Computed values

At the r2SCAN level, cubic Ru6CoNi in Pm-3, #200 shows a crystallographic density Dx of 11.37 g/cc, an avg. NN distance rNN of 2.434 Å, a lattice constant a of 4.729 Å and a ⟨dNN⟩ (Ni site, 12-fold coordination) of 2.643 Å.
According to PBEsol, orthorhombic SrSnO3 (strontium stannate) in Imma, #74 (under an applied pressure of 2.5 GPa) has a cell volume per atom of 13.1 Å³/atom. Experiment gives SrSnO3 (Pnma) at ambient pressure a volume of 13.07 Å³/atom (diffraction).
At the r2SCAN level, Cu2Se in P-3m1 shows an average DOS within approximately ±0.2 eV of the Fermi level of 0.415 states/eV per atom, an elastic stiffness coefficient c11 of 139.1 GPa, an elastic stiffness coefficient c12 of 80.08 GPa, an elastic stiffness coefficient c13 of 68.18 GPa, an elastic stiffness coefficient c33 of 111.0 GPa and an elastic stiffness coefficient c44 of 2.78 GPa.
At the HSE06 level, tetragonal Zn5Mn2Sb in I4mm, #107 (remark: not the ground state; doubtful: it includes the strain energy of another functional's geometry) shows an E_f of 0.09 eV/atom.
According to PBEsol, tetragonal Fe3Ni in P4/mmm, #123 has a cell volume per atom of 11.1 Å³/atom.
At the PET-OMAD-S (machine-learned potential) level, orthorhombic Cu3In2 in Cmce, #64 shows a cell volume per atom of 15.9 Å³/atom.
At the r2SCAN level, cubic SrC6 in Pm-3m, #221 (using the SrB6 cell parameters) shows an avg. NN distance rNN of 1.541 Å and a ⟨dNN⟩ (C site, 5-fold coordination) of 1.898 Å.
At the PBEsol level, orthorhombic Y2ScIrGa3Sn2 in Amm2, #38 shows a cell volume per atom of 20.5 Å³/atom.
At the PET-OMat-S (machine-learned potential) level, tetragonal La2FeIr4Si3 in P-4m2, #115 (remark: not the ground state) shows an isotropic shear modulus μ (Hill approximation) of 62.18 GPa, a modulus of elasticity (Hill average) of 164.0 GPa, an elastic stiffness coefficient c11 of 222.2 GPa, an elastic stiffness coefficient c12 of 114.8 GPa, an elastic stiffness coefficient c13 of 115.4 GPa and an elastic stiffness coefficient c33 of 219.7 GPa.
According to PBEsol, tetragonal BeNa2GeS4 in I-4, #82 (using the BeAg2GeS4 cell parameters) has a me* of 1.54 m_0.
At the MACE-MPA-0+D3(BJ) (machine-learned potential) level, rhombohedral NaLi2Rh3S6 in R-3, #148 shows an E_f of -0.90 eV/atom.
According to r2SCAN, Pb3Cu2SSe4 in R3m has a crystallographic density Dx of 7.961 g/cc, an avg. NN distance rNN of 2.771 Å, a lattice constant a of 4.016 Å, a lattice parameter c of 49.12 Å and a ⟨dNN⟩ (Cu site, 6-fold coordination) of 2.652 Å.
At the HISS level, Mg4Sn3 in Immm (at 2 GPa) shows an average DOS within approximately ±0.2 eV of the Fermi level of 0.294 states/eV per atom.
At the GLLB-SC level, orthorhombic Al3N2As in Cmc2_1, #36 (under biaxial strain of +0.75% in the (001) plane) shows a me* of 0.38 m_0.
At the r2SCAN level, monoclinic Ag4SiGeS6 in Cm, #8 (under an applied pressure of 2 GPa) shows a cell volume per atom of 20.9 Å³/atom.
According to HSE06, monoclinic K2TiBr4I2 in C2/m, #12 (under an applied pressure of 6 GPa) has a maximum first-shell bond length around iodine of 2.693 Å and a volume strain εV of -23.54 %.